As measured, bulk Ag (Fm-3m) has a band gap of 0 eV (a metal, no gap).
Task: estimate the revPBE result for the (10-10) surface of hcp Ag [P63/mmc] (7.4 Å film).
Answer: calculated electronic band gap 0.00 eV

As measured, Hf0.5Ti0.5O2 (orthorhombic, Pbcn) has an optical gap of 3.42 eV (nanostructure, nanocrystalline sputtered film, allowed indirect transition, optical transmission).
Q: What does LDA give for ordered Hf0.5Ti0.5O2 [Pmc2_1, #26]?
A: The calculated electronic band gap is 2.66 eV.

When Zr0.5Ti0.5O2 (alloy, Pbcn) is measured, the band gap is 3.65 eV (diffuse reflectance at room temperature).
Q: What does PBE give for ordered Zr0.5Ti0.5O2 [Pmn2_1, #31]?
A: The calculated electronic band gap is 3.33 eV.

As measured, bulk MgSiN2 (wurtzite-type superstructure, orthorhombic, Pna21) has a band gap of 5.6 eV (powder, X-ray absorption and emission spectroscopy).
Task: estimate the HSE06@PBE result for the (11-20) MgSiN2 surface [R3m, #160] (7.7 Å thick).
Answer: calculated electronic band gap 2.83 eV

Experimentally, bulk TiSi2 (Fddd) has a band gap of 0 eV (a metal, no gap).
Task: estimate the WC result for the (100) C54-TiSi2 surface (3.6 Å thick).
Answer: calculated electronic band gap 0.00 eV

Q: What does PBE0@PBE give for a 2D sheet of ordered In0.5Ga0.5S0.5Se0.5 [R3m, #160] (1-layer)?
A: The calculated electronic band gap is 3.38 eV.

Experiment gives HgTe (zincblende, F-43m) a band gap of 0.0 eV (298 K, zero-gap, direct).
Task: estimate the GLLB-SC result for cinnabar HgTe.
Answer: calculated electronic band gap 0.85 eV

In experiments on bulk HgS (P3121), the band gap is 2.1 eV (red form).
Q: What does r2SCAN give for the (10-10) wurtzite HgS surface (10.8 Å thick)?
A: The calculated electronic band gap is 0.71 eV.

Q: What does HSE06@PBE give for SnGeBi3SbTe8 [Cm, #8]?
A: The calculated electronic band gap is 0.29 eV.

Task: estimate the PBEsol result for ordered In0.625Al0.375As0.25Sb0.75 [Pm, #6].
Answer: calculated electronic band gap 0.00 eV

Q: What does PBEsol+D3(BJ) give for the (100) surface of Ga3Al2P2As3 [Imm2] (4.0 Å film)?
A: The calculated electronic band gap is 1.86 eV.

Task: estimate the PBEsol result for the (110) surface of MgSnP2 [I-42d] (8.4 Å film).
Answer: calculated electronic band gap 1.07 eV

Q: What does PBE give for the (001) theta-CuGa2 surface [P4/mmm, #123] (11.5 Å thick)?
A: The calculated electronic band gap is 0.00 eV.

In the lab, GaSe (P63mc) shows a band gap of 3.5 eV (film, 1 layer, 77 K, scanning tunnelling spectroscopy).
Q: What does HSE06@PBE give for a 2D sheet of δ-GaSe [P6_3mc, #186] (2L)?
A: The calculated electronic band gap is 2.34 eV.

Q: What does PBE0 give for ordered In0.6Ga0.4As [Imm2, #44]?
A: The calculated electronic band gap is 1.20 eV.

Q: What does PBE give for the (100) HfGeO4 surface [I-4m2, #119] (7.7 Å thick)?
A: The calculated electronic band gap is 2.61 eV.